crystal	symmetry	case	functional	remark	result	experiment
FeNi₂	P2/m, No. 10	(001) face, 6.0 Å thick	DFT (PBEsol)	-	net magnetization 1.41 μB/atom	-
GeN₈Si₃Sn₂	Pm, No. 6	neutral vacancy on the Si sublattice (V_Si) (site 2 of 3), 28-atom host supercell	DFT (PBE)	doubtful: the moment doesn't fit the electron count, so bands are partly filled on this k-mesh	calculated width of the largest electronic gap close to E_F 0.965 eV; calculated highest occupied to lowest unoccupied eigenvalue gap 0.000 eV	-
CdSb-type zinc monoantimonide	-	-	MACE-MPA-0 (machine-learned potential)	-	atomic volume 25.5 Å3/atom	volume = 24.41 Å³/atom (diffraction)
Al₂SSe	P-6m2, No. 187	neutral interstitial Se (Seᵢ), 32 atoms per supercell, pure elements as reference	DFT (LDA)	doubtful: it includes the strain energy of another functional's geometry	formation energy E_f -0.41 eV	-
yttrium tantalate	P2₁, No. 4	(001) face, 10.8 Å thick	DFT (PBE)	-	conduction band minimum below the vacuum level 1.12 eV	-
AlC₂Mo₃ MAX phase	-	-	PET-MAD-S 1.6 (machine-learned potential)	-	modulus of rigidity (Hill average) 91.13 GPa; E_VRH 238.4 GPa; c11 291.8 GPa; c12 126.2 GPa; c13 177.0 GPa; c33 350.1 GPa	-
zinc germanate	I-42d, No. 122	-	DFT (PBEsol)	-	calculated minimum vertical band gap 1.958 eV	Zn2GeO4 (R-3): band gap = 4.4 eV (powder, diffuse reflectance)
IrNiRu₂Si₈	P2/m, No. 10	-	DFT (LDA)	-	DOS near E_F (about ±0.4 eV) 0.423 states/eV per atom	-
B4 magnesium selenide	-	(11-20) face, 8.4 Å thick	PW91	doubtful: it includes the strain energy of another functional's geometry	γ_surf 0.47 J m-2	-
CdMgO₄Zn₂	P3m1, No. 156	neutral vacancy on the O sublattice (V_O) (next to 1 Mg and 3 Zn), 32 atoms per supercell, pure elements as reference	DFT (PBEsol)	-	formation energy E_f 4.47 eV	-
Mo₂Zr	I4₁/amd, No. 141	Hf substituting for Zr (Hf_Zr), doped at 1 in 8, biaxially strained by -0.8% in the (001) plane	rev-vdW-DF2	-	DOS near E_F (about ±0.4 eV) 0.618 states/eV per atom	-
cubic SrF2	Fm-3m	(110) surface, 8.2 Å film	DFT (PBE)	-	ionisation energy 6.11 eV	SrF2 (Fm-3m): ionisation energy = 10.96 eV (printed as work function, counted from valence band top)